Calculated properties

Cu6In3ScGa2O12 (space group P-31m) / GGA-PBE / calculated band gap E_g: 0.68 eV
ordered AlIn0.5Ga0.5O3(10-10) slab (space group P-3m1, no. 164), 10.9 Å film / revPBE / calculated band gap E_g: 1.85 eV
ZnSnSb2 (space group I-42d), (110) surface, 4.5 Å film / GGA-PBEsol / calculated band gap E_g: 0.49 eV [lab value: bulk ZnSnSb2 (I-42d): band gap 0.4 eV]
CaHgAs (space group P-62m, no. 189) / GGA-PBEsol / calculated band gap E_g: 0.00 eV
ordered PbSe0.5Te0.5 (space group P-1, no. 2) / GGA-PBEsol (remark: doubtful: it relaxed to a cell whose proportions differ from the given one's by over 8%) / calculated band gap E_g: 0.40 eV [lab value: PbSe0.5Te0.5 (alloy, Fm-3m): band gap 0.3 eV (300 K, optical gap)]
wurtzite MgTe / HSE06@PBE / calculated band gap E_g: 3.14 eV [lab value: band gap 3.49 eV (β, wurtzite, direct)]
ThCr2Si2-type BaRh2As2(1 0 1) slab, 11.5 Å film / GGA-PBE / calculated band gap E_g: 0.00 eV
VNbN2(11-20) slab (space group P3m1, no. 156), 9.3 Å film / GGA-PBE / calculated band gap E_g: 0.00 eV
ordered InBr0.5Cl0.5, sheet / HSE06@PBE / calculated band gap E_g: 2.90 eV
Mn2AlB2 MAB phase / WC / calculated band gap E_g: 0.00 eV [lab value: band gap 0 eV (metallic, no gap)]
CdZnNCl (space group R3m, no. 160) / GGA-PBEsol / calculated band gap E_g: 0.00 eV
NaBiS2(1 0 0) slab (space group Fdd2, no. 43), 9.9 Å film / HSE06@PBE / calculated band gap E_g: 1.39 eV [lab value: NaBiS2 (alloy, Fm-3m): band gap 1.4 eV (nanostructure, optical absorption)]